First-principles data

AlV₂O₄ (I4₁/amd) | r2SCAN+U | volume: 10.1 Å³/atom; vs observed: AlV2O4 (Fd-3m): volume = 9.82 Å³/atom (diffraction)
Ca₂Pt₃ZnSi₄ (P4̄m2) | DFT-r2SCAN | phonon energy below which half of the resistivity at 77 K lies: 8.1 meV